Calculations on Fe6Zn2C [Fm-3m] with r2SCAN yield a formation energy of 0.07 eV atom⁻¹.
With r2SCAN+U, we obtain for the neutral point defect Vac_{V} in triclinic magnesium iron vanadium oxide (Mg3Fe4V6O24) [P-1] (V-rich) a ΔEf of 11.24 eV.
With r2SCAN, we obtain for triclinic C3A (Ca3Al2O6) [P1] a formation energy of -3.18 eV atom⁻¹. When Ca3Al2O6 (Pa-3) is measured, the formation enthalpy is -3561 kJ/mol (298 K).
With the study of doping limits (r2SCAN, against HSE06's band edges), we obtain for Be2Ge2AsP3 [C2] an n-type doping limit below the conduction band minimum of 0.08 eV and a p-type doping limit relative to the valence band maximum of -0.23 eV.
Calculations on the (110) surface of Sr4Al6O12S [I-43m] with r2SCAN yield a γ_surf of 1.27 J/m².
Calculations on tetragonal AgCuSnTe4Zn [I-4] with r2SCAN+rVV10 yield a magnetization M of 0.00 μB per atom.
Calculations on the point defect Ca_{Sc} in rhombohedral scandium indium selenide (ScInSe2) [R-3m] with a hydrogen-like model (on r2SCAN+rVV10's band mass) (remark: a hydrogen-like estimate) yield an EA − EV of 0.00 eV and a deepest defect energy level (above the VBM or below the CBM, whichever is closer) of 0.00 eV.
Calculations on rhombohedral Ba3O6P2 [R-3m] with r2SCAN yield a formation energy of -2.79 eV atom⁻¹.
Calculations on tetragonal cadmium indium tin phosphide (CdIn2SnP4) [I-42m] with the study of doping limits (r2SCAN, against HSE06's band edges) yield an n-type doping limit below the conduction band minimum of -0.066 eV and a p-type doping limit relative to the valence band maximum of 0.50 eV.
Calculations on trigonal Sb2Sn2Te5 [P-3m1] with HSE06+D3 yield a theoretical minimum direct energy gap of 0.18 eV, a theoretical band gap in the presence of spin-orbit coupling of 0.19 eV, a mass density of 6.84 g/cm³ and a formation energy with respect to competing phases of 3 meV atom⁻¹.
Calculations on CsCl-type TcV with r2SCAN yield a bulk elastic modulus of 273 GPa.
Calculations on triclinic C7S8SiY16 [P-1] with HSE06 yield a mass density of 4.77 g/cm³ and a formation energy with respect to competing phases of 40 meV atom⁻¹.
With r2SCAN+rVV10, we obtain for CuPdSe2 [Pmna] a magnetization M of 0.00 μB per atom.
Calculations on monoclinic sodium strontium copper oxide (NaSr15Cu8O24) [C2] with r2SCAN+U yield a mass density of 5.36 g/cm³ and a formation energy with respect to competing phases of 5 meV atom⁻¹.
Calculations on trigonal strontium iron oxide (SrFe2O6) [P-31m] with r2SCAN, for its lowest face yield a surface energy γ of 0.73 J/m² and an ionization potential of the surface of 6.70 eV.
Calculations on cubic iron(II) orthogermanate (Fe2GeO4) [Fd-3m] with r2SCAN+U yield a formation energy of a surface O vacancy of 2.93 eV.
Calculations on BiCd4O(BO3)3 [Cm] with r2SCAN yield an electronic dielectric constant of 4.00, a wavenumber of the lowest optical phonon at the Γ point of -47 cm-1 and a highest Γ-point phonon frequency including LO–TO splitting of 1346 cm-1.
With HSE06, we obtain for monoclinic Fe8Ga7MnO48Te8 [C2] a formation energy of -1.40 eV atom⁻¹.
With r2SCAN, we obtain for the point defect As_{i} in Al2C3Ti5 MAX phase an Eb of one added As atom of -0.08 eV, a volume occupied by a single inserted As atom of 7.6 Å^3 and a change in total magnetization of the cell upon insertion of one As atom of 0.00 μ_B.
With RPBE, we obtain for a (001)-oriented surface of orthorhombic chromium aluminum boride (Cr3AlB4) [Pmmm] a H adsorption energy (RPBE) of -0.338 eV, a RPBE-calculated adsorption energy E_ads for CO of -1.72 eV and a DFT-RPBE adsorption energy of atomic hydrogen minus that of CO of 1.38 eV.
With r2SCAN, we obtain for AgCd3 [P-6m2] a bulk elastic modulus of 68 GPa.
With r2SCAN, we obtain for Cr3N2 [R-3c] (remark: the magnetic order is undecided) a magnetization M of 0.42 μB per atom.
Calculations on the (100) surface of LaPd2Ga2 [P4/nmm] with r2SCAN yield a work function Φ of 3.91 eV.
With RPBE, we obtain for the tetragonal intermetallic LaRhIn5(001) surface [P4/mmm] (remark: on the LaIn side of (001), next to In and La) a RPBE activation energy for N2* dissociation of 1.71 eV, a RPBE activation energy for N2 dissociation from the gas phase of 1.51 eV, a dissociative chemisorption energy of N2 with fragments on neighbouring sites at the RPBE level of 0.36 eV and a transition-state energy ETS for dissociative adsorption of N2 with the RPBE functional of 1.51 eV.
Calculations on interstitial Ni in Ir3Si5 [P21/c] with r2SCAN, against HSE06's band edges yield a defect donor level below the conduction band edge of 1.10 eV and a deepest defect energy level (above the VBM or below the CBM, whichever is closer) of 0.40 eV.
With r2SCAN+rVV10, we obtain for rhombohedral lithium nickel antimonide (Li2Ni3Sb2) [R3m] a bulk elastic modulus of 103 GPa.
Calculations on orthorhombic zinc diphosphide (ZnP2) [Imm2] with r2SCAN yield a mean atomic volume of 18.9 A^3/atom. Experimentally, ZnP2 (P43212) has a volume of 19.82 Å³/atom (diffraction).
With r2SCANh, we obtain for niningerite (magnesium sulphide) a mean atomic volume of 17.6 A^3/atom. When MgS (Fm-3m) is measured, the volume is 17.61 Å³/atom (diffraction).
With HSE06, we obtain for beta-moly disilicide [P6222] a formation energy of -0.52 eV atom⁻¹. In experiments on MoSi2 (I4/mmm), the formation enthalpy is -0.455 eV/atom (298 K, Knudsen effusion).
With HSE06+D3, we obtain for Ga4SiSb2Te [I-42m] a formation energy of -0.17 eV atom⁻¹.
Calculations on Sr4BiAsO [I4mm] (gap: HSE06, wavelength: 589, thickness: 500) with r2SCAN with spin-orbit coupling, by independent particles and with the shift to HSE06's gap yield a spread of the absorption onset energy E_onset between polarisations (with SOC) of 0.63 eV, a linear absorption coefficient at a wavelength of 589 nm including spin-orbit effects of 8.49 per μm, a maximum theoretical photovoltaic efficiency of a 500 nm thick absorber layer including spin-orbit coupling of 29.0 % and a high-frequency dielectric constant in the independent-particle approximation with spin-orbit coupling of 7.47.
With r2SCAN+rVV10, we obtain for CsAuSnS3 [C2/m] a formation energy of -0.74 eV atom⁻¹.